Calculated properties

According to r²SCANh, Au3Y (space group Pmmn) has an E_f of -0.8 eV per atom.

At the r²SCAN, corrected for spin-orbit coupling level, half-Heusler CoHfSb shows an E_f of -0.7 eV per atom.

At the vdW-DF3-opt2 level, chalcopyrite CdSiAs2 shows an E_f of -0.1 eV per atom. Experiment gives CdSiAs2 (I-42d) a formation enthalpy of -74.5 kJ/mol, or -0.193 eV/atom.

According to rev-vdW-DF2, ErSi (space group Cmcm) has an E_f of -0.8 eV per atom.

According to PET-MAD (a learned potential that was trained on r²SCAN), at its own relaxed structure and not DFT's, yellow InCl has an E_f of -1.0 eV per atom. As measured, it has a formation enthalpy of -186.2 kJ/mol (298.15 K).

According to vdW-DF2, Fe3Al (space group Fm-3m) has an E_f of -0.2 eV per atom. In experiments on Fe3Al (Fm-3m), the formation enthalpy is -78 kJ/mol, or -0.202 eV/atom (assessed experimental data).

According to revTPSS, alpha-ThSi2-type LaSi2 (space group I41/amd) has an E_f of -0.8 eV per atom. Measurements on it find a formation enthalpy of -44.4 kcal/mol, or -0.642 eV/atom (298 K).

At the MS2 level, Tl-2212 (Cu2CaBa2Tl2O8) shows an E_f of -1.6 eV per atom.

At the r²SCAN level, ZnSc2S4 (space group Fd-3m) shows an E_f of -1.8 eV per atom.

According to revTPSS, NaCl-type YbP has an E_f of -1.3 eV per atom.

At the LDA level, Co3YB2 (space group P6/mmm) shows an E_f of -0.6 eV per atom.

At the r²SCAN level, CsCl-type CoHf shows an E_f of -0.4 eV per atom. As measured, it has a formation enthalpy of -85.6 kJ/mol, or -0.4436 eV/atom (298 K, direct synthesis calorimetry).

According to PBE0, KOH (space group P21/c) has an E_f of -1.4 eV per atom. In experiments on KOH (monoclinic, P21/m), the formation enthalpy is -424.7 kJ/mol (298.15 K).

At the GGA-PBEsol level, TiS3 (space group P21/m) shows an E_f of -1.1 eV per atom.

According to r²SCAN-L, sigma-AlTa2 (space group P42/mnm) has an E_f of -0.3 eV per atom. In experiments on it, the formation enthalpy is -34.2 kJ/mol (298 K, Knudsen effusion mass spectrometry).

At the vdW-DF-cx level, alamosite (PbSiO3) shows an E_f of -2.2 eV per atom. In experiments on it, the formation enthalpy is -273.83 kcal/mol, or -2.3749 eV/atom (alamosite).

According to optB86b-vdW, Nb2CuTl3Se12 (space group P21/c) has an E_f of -0.4 eV per atom.

At the LDA level, Cs2AgVS4 (space group Fddd) shows an E_f of -1.0 eV per atom.

According to r²SCAN+D3, Cr5Ge3 (space group I4/mcm) has an E_f of 0.0 eV per atom.

At the PET-OMATPES (a learned potential that was trained on r²SCAN), at its own relaxed structure and not DFT's level, Mo5Ge3 (space group P63/mcm) shows an E_f of 0.0 eV per atom.

According to vdW-DF2, stannite-type SnCoCu2S4 has an E_f of -0.4 eV per atom.

At the r²SCAN0 level, LiOH (space group P4/nmm) shows an E_f of -1.7 eV per atom. As measured, LiOH (P4/nmm) has a formation enthalpy of -487.5 kJ/mol (298 K, reaction-solution calorimetry).

According to HSEsol, CuMnO2 (space group C2/m) has an E_f of -1.5 eV per atom.

According to PBE+D3, Cd2SnO4 (space group Pbam) has an E_f of -1.4 eV per atom.

According to optB86b-vdW, γ′-AlNi3 (space group Pm-3m) has an E_f of -0.4 eV per atom. When AlNi3 (Pm-3m) is measured, the formation enthalpy is -0.397 eV/atom (298 K, Knudsen effusion mass spectrometry).

At the RPA level, L12 Fe3Pt (space group Pm-3m) (on the r2SCAN structure) shows an E_f of -0.2 eV per atom.

At the PBE+D3 level, TiEuO3 (space group Pm-3m) shows an E_f of -3.2 eV per atom.

According to r²SCANh, Nb3CuO8 (space group P21/c) has an E_f of -2.6 eV per atom.

According to BEEF-vdW, o-MnTbO3 has an E_f of -2.7 eV per atom.

According to RPBE, La2O6S (space group C2/c) has an E_f of -2.5 eV per atom.

According to optB88-vdW, LuNaS2 (space group R-3m) has an E_f of -2.0 eV per atom.

According to vdW-DF-cx, Na2B8O13 (space group P21/c) has an E_f of -2.5 eV per atom. In the lab, it shows a formation enthalpy of -5902.8 kJ/mol (298 K).